DFT (PBEsol) predicts that SnZnSeTe (P3m1) (remark: without LO-TO splitting) has an ω_max(Γ) of 225 cm^-1.

SevenNet-0 (machine-learned potential) gives Zr4GaAlC2 (P-6m2) (remark: without LO-TO splitting) an ω_max(Γ) of 499 cm^-1.

DFT (PBEsol) predicts that PbZrO3 (#99) ((001) plane strained biaxially by +0.75%) (remark: without LO-TO splitting) has an ω_max(Γ) of 547 cm^-1.

MACE-MPA-0+D3(BJ) (machine-learned potential) predicts that Sr2HfSnO6 (#87) (remark: without LO-TO splitting) has an ω_max(Γ) of 765 cm^-1.

DFT (r2SCAN) gives ScIn2GaN4 (#156) (remark: without LO-TO splitting) an ω_max(Γ) of 670 cm^-1.

MACE-MPA-0 (machine-learned potential) predicts that Mg2Pt3Zn (#166) (remark: without LO-TO splitting) has an ω_max(Γ) of 296 cm^-1.

DFT (PBEsol) predicts that HfAg (#129) (remark: without LO-TO splitting) has an ω_max(Γ) of 166 cm^-1.

DFT (PBE) predicts that a nanosheet of SnI2 (remark: without LO-TO splitting) has an ω_max(Γ) of 140 cm^-1.

PET-OMAD-S (machine-learned potential) predicts that Sn2MgIn (#225) (remark: without LO-TO splitting) has an ω_max(Γ) of 145 cm^-1.

AM05 gives D022 NbAl3 (sheared by +2.25% between the [110] and [001] axes) (remark: without LO-TO splitting) an ω_max(Γ) of 375 cm^-1.

PET-OMAD-S (machine-learned potential) predicts that a sheet of CuTe (+1.5% biaxial strain in its plane) (remark: without LO-TO splitting) has an ω_max(Γ) of 197 cm^-1.

DFT (PBEsol) gives InAlC (#216) (remark: without LO-TO splitting) an ω_max(Γ) of 221 cm^-1.

DFT (PBE) predicts that PtNiGeSi (P4mm) (remark: without LO-TO splitting) has an ω_max(Γ) of 288 cm^-1.

DFT-LDA gives tetragonal HfO2 ((001) plane strained biaxially by +2.25%) (remark: without LO-TO splitting) an ω_max(Γ) of 669 cm^-1. When unstrained HfO2 (P21/c) is measured, the highest zone-centre phonon is 773 cm⁻¹ (Raman scattering).

PET-OMAD-S+D3(BJ) (machine-learned potential) gives Ga3AlAs3Sb (Amm2) (remark: without LO-TO splitting) an ω_max(Γ) of 341 cm^-1.

DFT (PBE) predicts that SnSiGe2 (#115) (uniaxially strained by +3.6% along [001], zero transverse strain) (remark: without LO-TO splitting) has an ω_max(Γ) of 342 cm^-1.

PET-OMat-S+D3(BJ) (machine-learned potential) gives Y6ScGaN8 (C2/m) (remark: without LO-TO splitting) an ω_max(Γ) of 587 cm^-1.

DFT (PBEsol) predicts that tetragonal NbRu (uniaxial strain ε = +0.5% along [110]) (remark: without LO-TO splitting) has an ω_max(Γ) of 159 cm^-1.

RPBE predicts that NbN (#225) (remark: without LO-TO splitting) has an ω_max(Γ) of 359 cm^-1.

PET-OMat-S (machine-learned potential) predicts that CuMnV2Te7 (#5) (remark: doubtful: it relaxed to a cell whose proportions differ from the given one's by over 8%; without LO-TO splitting) has an ω_max(Γ) of 257 cm^-1.

DFT (PBEsol) predicts that rutile GeO2 (P42/mnm) (remark: without LO-TO splitting) has an ω_max(Γ) of 834 cm^-1. Experimentally, it has a highest zone-centre phonon of 870 cm⁻¹ (rutile, single crystal, nonpolarized backscattering Raman).

PET-OMat-S (machine-learned potential) gives Sr2AlFeO6 (P4/mmm) (remark: without LO-TO splitting) an ω_max(Γ) of 564 cm^-1.

DFT (PBEsol) gives Sc3BiO6 (R3) (remark: without LO-TO splitting) an ω_max(Γ) of 641 cm^-1.

DFT (PBEsol) gives NaZnAs (#129) (ε_biax = +2.25% in the (001) plane, all other strains zero) (remark: without LO-TO splitting) an ω_max(Γ) of 222 cm^-1.

MACE-MPA-0 (machine-learned potential) predicts that Sn3In (#221) (remark: without LO-TO splitting) has an ω_max(Γ) of 97 cm^-1.

RPBE gives wurtzite InN (P63mc) (remark: without LO-TO splitting) an ω_max(Γ) of 530 cm^-1. In experiments on InN (F-43m), the highest zone-centre phonon is 457 cm⁻¹ (film, Raman scattering).

PET-OMat-S (machine-learned potential) gives Zr5SiN8 (F-43m) (remark: without LO-TO splitting) an ω_max(Γ) of 780 cm^-1.

RPBE predicts that InGa2As3 (I-4m2) (+0.8% biaxial strain in the (001) plane) (remark: without LO-TO splitting) has an ω_max(Γ) of 236 cm^-1.

PBE+D3(BJ) gives WMoSe4 (P-6m2) (+3.6% biaxial strain in the (0001) plane, other dimensions held) (remark: without LO-TO splitting) an ω_max(Γ) of 336 cm^-1.

PET-OMAD-S (machine-learned potential) gives MgLa6In (#123) (remark: without LO-TO splitting) an ω_max(Γ) of 173 cm^-1.

DFT (PBE) predicts that La2Au4AgIn (R-3m) (remark: doubtful: it relaxed to a cell whose proportions differ from the given one's by over 8%; without LO-TO splitting) has an ω_max(Γ) of 134 cm^-1.

PET-OMAD-S (machine-learned potential) gives a nanosheet of CuSnO2 (remark: without LO-TO splitting) an ω_max(Γ) of 561 cm^-1.